{"compound": "HfSn3O8", "space_group": "P-4m2, no. 115", "method": "RPBE", "calculated minimum vertical band gap [eV]": 1.623}
{"compound": "VMn2Si", "space_group": "Fm-3m", "method": "PBEsol", "ρ_calc [g/cm³]": 7.145, "average nearest-neighbor distance [Å]": 2.425, "a [Å]": 5.600, "mean distance between the silicon site and the 8 closest atoms [Å]": 2.425}
{"compound": "Fe3Sn", "space_group": "Fm-3m, no. 225", "method": "r2SCAN", "DOS within ~0.2 eV of EF [states/eV per atom]": 0.931, "mean Fermi speed [10⁵ m/s]": 3.047, "spin polarisation in the vicinity of the Fermi level [%]": -65.53, "maximum local spin moment [μB]": 2.791, "measured": "Fe3Sn (P63/mmc): ordered moment 2.27 μB (single crystal, for Fe, 2 K, SQUID saturation magnetisation per Fe)"}
{"compound": "Al8AsPSb6", "space_group": "Amm2, no. 38", "method": "LDA", "calculated bandgap [eV]": 0.7}
{"compound": "TiZrTe4", "space_group": "P2/m", "system": "-1.2% uniaxial strain along [010]", "method": "rev-vdW-DF2", "remark": "doubtful", "DOS within ~0.2 eV of EF [states/eV per atom]": 0.379}
{"compound": "ordered Zr0.5Ti0.5Ge", "space_group": "P-6m2, no. 187", "system": "initial space group P-6m2", "method": "PBE", "heat of formation [eV atom⁻¹]": -0.6}
{"compound": "β-MoGe2", "space_group": "I4/mmm", "system": "+1% biaxial strain in the (001) plane, other dimensions held", "method": "PBE", "DOS within ~0.2 eV of EF [states/eV per atom]": 0.251, "mean Fermi speed [10⁵ m/s]": 3.760, "total energy per atom referenced to zero strain [meV atom⁻¹]": 3.595, "average in-plane stress (σxx + σyy)/2 (tensile > 0) [GPa]": 3.848}
{"compound": "S", "space_group": "P3221", "method": "PBE", "ρ_calc [g/cm³]": 1.565, "average nearest-neighbor distance [Å]": 2.071, "lattice constant c [Å]": 4.406, "mean distance between the sulfur site and the 2 closest atoms [Å]": 2.071, "measured": "S (α, orthorhombic, Fddd): density 2 g/cm³"}
{"compound": "Sn2GeSiO8", "space_group": "C2/m, no. 12", "method": "PBE", "V/N [Å³ per atom]": 11}
{"compound": "LuScSi2O7", "space_group": "C2, no. 5", "system": "(010) plane strained biaxially by +0.8%", "method": "PBE", "calculated bandgap [eV]": 4.6}
{"compound": "Mg5Cd2O7", "space_group": "R-3m, no. 166", "method": "MACE-MPA-0 (machine-learned potential)", "remark": "without LO-TO splitting", "highest-frequency Γ mode without LO–TO splitting [cm⁻¹]": 561}
{"compound": "Sn2CGe", "space_group": "Pm", "system": "at 6 GPa", "method": "optB88-vdW", "remark": "doubtful", "DOS within ~0.2 eV of EF [states/eV per atom]": 0.373}